Computed values

| Compound | Symmetry | Case | experiment | Method | Remark | Result |
|---|---|---|---|---|---|---|
| Si3N4 | - | (0001) film, about 7 Å thick, with As for the outermost N | - | GGA-PBEsol | - | mean NN distance 1.789 angstrom; height difference Δz between the highest and lowest atoms 8.264 angstrom; distance from a substituent to the closest unsubstituted atom of the slab 2.813 angstrom |
| Fe2Ni | P-3m1 | (0001) surface, 12.3 Å film | - | GGA-PBE | - | magnetization M 2.0 μ_B/atom |
| gamma-Ge3N4 | Fd-3m | - | refractive index 2.4 (Brillouin scattering combined with laser ultrasonics) | GGA-PBEsol | - | average electronic part of the relative permittivity 6.861; zero-frequency electronic refractive index (directional average) 2.619; optical birefringence (extraordinary minus ordinary) 0.000 |
| MgCdZn4O6 | Cm | - | - | LDA | - | hole effective mass (harmonic mean over directions) 0.532 m₀ |
| H$_4$MnO$_2$Cl$_2$ | C2/m, #12 | - | - | LDA | not the ground state | calculated energy band gap 1.9 eV |
| Mo$_2$Fe | - | (001)-oriented film, thickness ≈ 13 Å, indexed as {110} in the underlying cubic cell | - | GGA-PBE | - | WF 4.9 eV |
| Hf$_2$CO | R$\bar{3}$m, #166 | - | - | GGA-PBEsol | - | density of states within about 0.2 eV of the Fermi energy 0.263 states/eV per atom |
| ordered Mg$_{0.5}$Zn$_{0.5}$O | R$\bar{3}$m, #166 | (10$\bar{1}$0) slab, 4.4 Å thin film | - | LDA | - | IP 4.5 eV |
| IrPdGe | P31m, #157 | Al replacing Ge (AlGe) (next to 3 Ir and 6 Pd), 1/9 substitution | - | GGA-PBE | - | ΔE$_{sub}$ -0.6 eV |
| w-boron nitride | - | (11$\bar{2}$0) slab, 12.8 Å thin film | bulk BN (hexagonal, P63/mmc): band gap 5.95 eV (single crystal, direct) | HSEsol | - | calculated energy band gap 5.4 eV |
| W2Te3S | Cm | sheet, 1 layer | - | r²SCAN+rVV10 | - | EA 3.7 eV |
| Rb$_2$NaCoF$_6$ | Fm$\bar{3}$m, #225 | - | - | PBE+U | - | calculated energy band gap 0.0 eV |
| TaWMo$_2$Se$_8$ | P$\bar{6}$m2, #187 | - | - | PBE+rVV10L | - | density of states within about 0.4 eV of the Fermi energy 0.203 states/eV per atom |
| bridgmanite (MgSiO3) | Pnma | neutral O vacancy (3-fold site), 40-atom cell | undoped MgSiO3 (enstatite, Pbca): band gap 8.8 eV (300 K, normal-incidence specular reflectance) | HSE06@PBE | - | calculated maximum gap around the Fermi energy 3.885 eV; calculated energy gap between occupied and unoccupied states 3.885 eV |
| 4H-silicon carbide | - | (10$\bar{1}$0) slab, 8.0 Å slab, dangling bonds saturated with H | bulk SiC (4H, P63mc): band gap 3.3 eV (indirect) | GLLB-SC | - | calculated energy band gap 4.4 eV |
| B19 WIr | - | (001) slab, 9.7 Å thin film | - | optB86b-vdW | doubtful: it includes the strain energy of another functional's geometry | surface formation energy 2.9 J/m^2 |